DFT results

Calculations on NaBrCl4 in P4/mbm, No. 127 with HSE06 yield a calculated bandgap energy of 3.0 eV.

Calculations on Lu3NiGa5 in P-62m, No. 189 with r2SCAN yield a calculated bandgap energy of 0.0 eV.

With HSE06+D3, we obtain for YIn2AsSe3 in P3m1 a calculated bandgap energy of 1.3 eV.

Calculations on Ce3GeO8 in I-42m with DD-r2SCANH with spin-orbit coupling yield a calculated bandgap energy of 3.3 eV.

With HSE06, we obtain for LaGaTeO6 in P312 a calculated bandgap energy of 5.2 eV.

Calculations on CaHf2S4 in P2/m, No. 10 with r2SCAN+rVV10 yield a calculated bandgap energy of 0.0 eV.

Experiment gives MgGeN2 (Pna21) a band gap of 4.28 eV (film, optical transmittance). With r2SCAN+rVV10, we obtain for magnesium germanium nitride in Pmc21, No. 26 a calculated bandgap energy of 2.5 eV.

Calculations on HgIn2SiTe4 in I-42m, No. 121 with HSE06 yield a calculated bandgap energy of 0.1 eV.

With HSE06, we obtain for CaO2 in Pnma a calculated bandgap energy of 4.8 eV.

With r2SCAN, we obtain for NpS2 in Fm-3m a calculated bandgap energy of 1.0 eV.

Calculations on TlGe2SbSe6 in P1, No. 1 with PBEsol yield a calculated bandgap energy of 1.0 eV.

With r2SCAN, we obtain for Hg2PI in P-4m2, No. 115 a calculated bandgap energy of 0.6 eV.

Calculations on Li4CaP2 in R-3m with HSE06 yield a calculated bandgap energy of 1.7 eV.

Calculations on KBiP2Se6 in P21 with HSE06 yield a calculated bandgap energy of 2.5 eV.

With HSE06, we obtain for NaScIn2F6 in Fm-3m, No. 225 a calculated bandgap energy of 4.2 eV.

With r2SCAN, we obtain for Li2Pt2Sn in P3m1 a calculated bandgap energy of 0.0 eV.